formula  space group  case  experimental value  theory  remark  result
cobalt hafnium zirconium silicide Co₄HfZrSi₄  #12  -  -  PBEsol  -  density of states within about 0.2 eV of the Fermi level 0.525 states/eV per atom
rubidium tin bromide RbSnBr₃  #221  under 2 GPa pressure  -  PET-OMat-S (machine-learned potential)  -  lowest optical phonon at the zone centre (negative if imaginary) 10.76 cm⁻¹
lithium tin oxide Li₈SnO₆  #148  -  -  SCAN  -  electron effective mass 0.62 electron masses
normal spinel MgGa₂O₄  -  ε_biax = +4.5% in the (001) plane, all other strains zero  -  revPBE  -  energy relative to the unstrained cell 40.82 meV/atom; mean in-plane stress, positive in tension 11.60 GPa
WMoO6  P4mm  -  -  PET-OMat-S (machine-learned potential)  -  lowest optical phonon at the zone centre (negative if imaginary) -128.8 cm⁻¹
V-Mn-Sn compound V₃Mn₃Sn₂  #6  -  -  LDA  doubtful  magnetic moment 0.53 μB per atom
lanthanum scandium gallium oxide La₂ScGaO₆  #187  -  -  SevenNet-0 (machine-learned potential)  without LO-TO splitting  highest zone-center phonon 699 cm⁻¹
body-centered tetragonal ZnO  -  -  ZnO (P63mc): electron mass 0.28 m_e (density-of-states)  PBE  -  electron effective mass 0.16 electron masses
α′-Ag₃In  -  -  volume 17.79 Å³/atom (diffraction)  PBEsol  -  volume 17.7 Å³ per atom
Sc3InN4  R-3m  -  -  PBE  -  hole mass (harmonic mean over directions) 0.403 m_e; shear modulus (Hill average) 123.1 GPa; Young's modulus (Hill average) 303.6 GPa; elastic constant C11 382.6 GPa; elastic constant C12 102.1 GPa
sodium lithium niobium oxide NaLiNb₂O₆  #146  biaxially strained by -1.6% in the (0001) plane  -  PBE  -  lattice constant a 5.237 Å; lattice constant c 15.24 Å; density 4.290 g/cm³; mean distance to the nearest neighbour 1.957 Å; shortest distance from Li to its first shell of neighbours 2.161 Å; longest distance from Li to its first shell of neighbours 2.367 Å
Ti4Co7Ge6  Im-3m  at 2 GPa  -  MACE-MPA-0 (machine-learned potential)  -  volume 13.1 Å³ per atom
Zn4Si3GeN8  P1  -  -  SevenNet-0+D3(BJ) (machine-learned potential)  without LO-TO splitting  highest zone-center phonon 891 cm⁻¹
KNbO3  Pm-3m  at 6 GPa  KNbO3 (P4mm) at ambient pressure: volume 12.98 Å³/atom (diffraction)  LDA  -  volume 12.1 Å³ per atom
eta2-AlCu  -  -1.2% [001] uniaxial strain  unstrained AlCu (C2/m): volume 14.03 Å³/atom (diffraction)  LDA  -  volume 13.1 Å³ per atom
HfPbCSn  #156  -  -  revPBE  doubtful: it includes the strain energy of another functional's geometry  formation energy 0.68 eV per atom
NbO2  P42/mnm  on the lattice of VO2  -  PBEsol  -  mean distance to the nearest neighbour 1.869 Å; mean distance from the Nb site to its 6 nearest neighbours 1.916 Å
Au-Cu-Sn compound Au₅CuSn₆  #164  -  -  PBEsol  -  formation energy -0.20 eV per atom
L12 Pt₃Ni  #221  biaxially strained by -0.5% in the (001) plane  -  PBE  -  density of states within about 0.4 eV of the Fermi level 1.456 states/eV per atom; largest spin moment on one atom 0.865 μB; energy relative to the unstrained cell 0.637 meV/atom; mean in-plane stress, positive in tension -1.453 GPa
Rb2PdC2  P-3m1  -1.5% biaxial strain in the (0001) plane  unstrained Rb2PdC2 (P-3m1): highest zone-centre phonon 1842 cm⁻¹ (powder, Raman)  PBE  without LO-TO splitting  highest zone-center phonon 1830 cm⁻¹
aluminum phosphide AlP  #166  -  -  PBEsol  -  density of states within about 0.2 eV of the Fermi level 0.432 states/eV per atom; mean Fermi velocity 14.27 10⁵ m/s
Pb₂Si₃C₃Sn₂  #160  -  -  rev-vdW-DF2  -  formation energy 0.42 eV per atom
chromium phosphide CrP  #225  -  CrP (Pnma): formation enthalpy -124.2 kJ/mol (298.15 K, chemical vapour transport equilibria)  PBE  -  formation energy -0.19 eV per atom
vanadium tin selenide VSnSe₄  -  two-dimensional (2D) nanosheet, in-plane uniaxial ε = -2%, ⊥ shortest lattice translation  -  r²SCAN  -  work function 5.67 eV